Computed values

compound	space group	case	functional	result	experimental value
SnPbSi14	P-42m, No. 111	-	GFN1-xTB (tight binding)	G_VRH 36.29 GPa; polycrystalline Young's modulus (Hill) 94.29 GPa; c11 114.3 GPa; c12 60.25 GPa; c13 60.10 GPa; c33 114.7 GPa	-
Mg6S4TeSe	P3	-3.6% biaxial strain in the (0001) plane	revPBE	computed E_gap 2.74 eV	-
antifluorite Mg2Si	-	-	DFT-r2SCAN	ΔHf -0.21 eV atom⁻¹	formation enthalpy -67 kJ/mol
Nb2W3	Fmmm, No. 69	(001) in-plane biaxial strain of +3%	DFT-PBEsol	lattice constant a 3.286 angstrom; b-axis length 4.638 angstrom; c-axis length 22.02 angstrom; calculated density 14.60 g/cm³; mean NN distance 2.728 angstrom; minimum first-shell coordination distance d_min of W 2.684 angstrom	-
Mg4CdZnO6	P2/m, No. 10	P = 4 GPa	HSE06@PBE	computed minimum direct band gap 4.376 eV	-
Hf2Sn2S7Se	Cm, No. 8	uniaxially strained by +3% along [001]	DFT-PBEsol	average volume per atom 23.5 Å³ per atom	-
Cd4MgS3Te2	I4mm, No. 107	-	DFT (LDA)	calculated density 6.176 g/cm³; mean NN distance 2.627 angstrom; lattice constant a 3.940 angstrom; c-axis length 28.59 angstrom; average Mg-site bond length (5 nearest neighbors) 2.731 angstrom	-
ordered Ge0.5Si0.5O2	P21, No. 4	uniaxially strained by -1.5% along [100]	SevenNet-l3i5 (machine-learned potential)	average volume per atom 15.3 Å³ per atom	-
CdSn2ZnO4	Imm2, No. 44	-	DFT-PBE	computed minimum direct band gap 1.377 eV	-
TaNbW2Mo2	Amm2, No. 38	(100) in-plane biaxial strain of +0.8%	DFT-PBEsol	lattice constant a 3.157 angstrom; b-axis length 4.557 angstrom; c-axis length 13.57 angstrom; calculated density 14.18 g/cm³; mean NN distance 2.722 angstrom; minimum first-shell coordination distance d_min of Mo 2.697 angstrom	-
Fe2PtNi	I4/mmm, No. 139	constrained to the Fe2CoNi lattice	DFT-PBEsol	mean NN distance 2.467 angstrom; average Pt-site bond length (12 nearest neighbors) 2.482 angstrom	-
Al4PAs2Sb	R3m, No. 160	+1% strain along the [0001] axis, no transverse cell relaxation	MACE-MPA-0 (machine-learned potential)	E_strained − E_unstrained 0.988 meV per atom; uniaxial stress (tension positive) 1.305 GPa	-
SrTiO3	P4mm, No. 99	(001) in-plane biaxial strain of +0.8%	DFT-PBEsol	(001) out-of-plane strain -0.680 %	-
Sr2HfRuO6	P4/mbm	-	SevenNet-0 (machine-learned potential)	highest Gamma-point phonon wavenumber of the calculated cell 781.1 cm^-1; total energy with respect to the I4/m-ordered phase -5.096 meV per atom	-
Li2AuGa	F-43m, No. 216	P = 15 GPa	DFT-r2SCAN	electronic DOS in a window of about ±0.2 eV centered on the Fermi energy 0.251 states/eV per atom; average Fermi velocity 11.65 10⁵ m/s	-
alpha-GeSe	Pnma, No. 62	uniaxially strained by -1.5% along [001]	rev-vdW-DF2	me* 0.23 m₀	-